AgCu4Ta3O12 (P-1) / r2SCAN+U / density: 8.40 g/cm³ / energy above competing phases: 55 meV/atom
TiPt4Zn2Al (P4/mmm), (112) facet / DFT-PBEsol / surface energy: 1.51 J/m2
Mg6GaGe2 (P-62m) / DFT-r2SCAN / ratio of the second-greatest to the greatest of the three principal plasma energies: 0.44 / share of sunlight that a flat surface absorbs: 40 % / transmittance of daylight through a film 10 nm thick: 10 % / plasmonic quality −ε1/ε2 at 633 nm: 0.00 / reflectance at 633 nm: 58 % / contrast of the reflectance between polarisations at 633 nm: 5 points
LiHg2InTe4 (I-4) / DFT-r2SCAN / net magnetic moment: 0.00 μB/atom
ThGe (Cmcm) / DFT-r2SCAN / volume: 26.1 Å³/atom; vs measured: ThGe (Fm-3m): volume = 27.72 Å³/atom (diffraction)
Fe3Sb (Pm-3n) / DFT-r2SCAN / computed band gap: 0.00 eV
Ga2Ge2SeS (P3m1) / r2SCAN+D4 / formation energy: -0.45 eV/atom
Al9O3N7 (R3m) / DFT-r2SCAN / bulk modulus: 211 GPa
Mg2BiN (P63/mmc) / DFT-r2SCAN / formation energy: -0.62 eV/atom
MoRuB4 (P-6m2) / DFT-r2SCAN / volume: 9.2 Å³/atom
Zr2OsPtSb2 (P21/m), (100) surface / DFT-r2SCAN / surface energy: 1.09 J/m2
CdAsP (P41212) / DFT-HSE06 / formation energy: -0.15 eV/atom
NbMoO4 (P21212) / r2SCAN+U / net magnetic moment: 0.00 μB/atom
La6TiRu2N9 (Immm) / DFT-r2SCAN / shear modulus: 85 GPa / Young's modulus: 217 GPa
GdAsO (Imm2) / DFT-r2SCAN / volume: 19.1 Å³/atom
Th4TiGe4MoN14 (P-4), element: N / r2SCAN, initial state alone / mean initial-state estimate of the N 1s binding energy: 394.49 eV / range of the initial-state estimates of N 1s over the sites: 0.75 eV
Mg2WMoN4 (P-6m2) / DFT-r2SCAN / density: 8.26 g/cm³ / energy above competing phases: 0 meV/atom / cohesive energy: 5.59 eV/atom
(SF3)(BF4) (Pnma), element: S / the Bethe-Salpeter equation for an X-ray absorption spectrum (on r2SCAN's bands) / cross-section at the first peak of the S K edge by the Bethe-Salpeter equation: 1.42 Mb
La16As2O16Te3Se2 (Immm) / r2SCAN+rVV10 / shear modulus: 30 GPa / Young's modulus: 79 GPa
Tl2VO3 (P21/m) / r2SCAN+U / Debye mean of the sound speeds: 1.52 km/s / highest sound speed in any direction: 3.38 km/s / lowest sound speed in any direction: 0.85 km/s / acoustic impedance of a polycrystal: 19.9 MRayl / least lattice thermal conductivity at 300 K by Cahill's model: 0.42 W/(m K)
Ag3Sn2Si3P6 (I-43m), temperature: 900, bands: hse06, carriers: holes, doping: 19 / r2SCAN's bands fitted to HSE06's (with spin-orbit coupling) / band gap of the bands used, in HSE06 with spin-orbit coupling: 0.49 eV
Mo8BS16Br3 (P-3) / r2SCAN+rVV10 / formation energy: -0.93 eV/atom
Hf4N5 (I4/m), (130) facet / DFT-r2SCAN / surface energy: 1.39 J/m2
TlCuF6 (R-3) / r2SCAN+U / formation energy: -1.79 eV/atom
InNbO2F (P4/mmm) / r2SCAN, from the Fermi surface / mean plasma frequency: 3.45 eV
LiCa3C20 (Pmmm) / DFT-r2SCAN / net magnetic moment: 0.00 μB/atom
willemite (Zn2SiO4) / derived from first-order quasi-harmonic phonons in HSE06 (with r2SCAN's k-mesh correction) / thermoelastic relaxation strength at 300 K by HSE06: 0.25 parts per thousand
Mg3Al4C4S (P63/mmc), gap: HSE06, wavelength: 633, thickness: 500 / r2SCAN with independent particles and HSE06's gap / spread of the onset of absorption between polarisations: 0.01 eV / absorption coefficient at 633 nm: 0.00 per μm / limiting solar efficiency of a film 500 nm thick: 0.1 % / electronic permittivity by independent particles: 6.53
Ta2N (P-31m), (20-21) surface / DFT-r2SCAN / work function: 3.64 eV
Mn2TiSi (Fm-3m) / DFT-r2SCAN / mean linear thermal expansion at 300 K in the full quasi-harmonic approximation by r2SCAN: 11.5 10⁻⁶/K / share of the positive part of the expansion at 300 K that modes with a negative Grüneisen parameter cancel, by r2SCAN: 0.00 %
LiGa2AsSe2 (I-4m2), temperature: 300 / r2SCAN+rVV10 / lattice thermal conductivity along c at 300 K by the Boltzmann equation in r2SCAN: 8.57 W/(m K)
LaDyO3 (P3m1) / DFT-r2SCAN (remark: 4f moments left out) / net magnetic moment: 0.00 μB/atom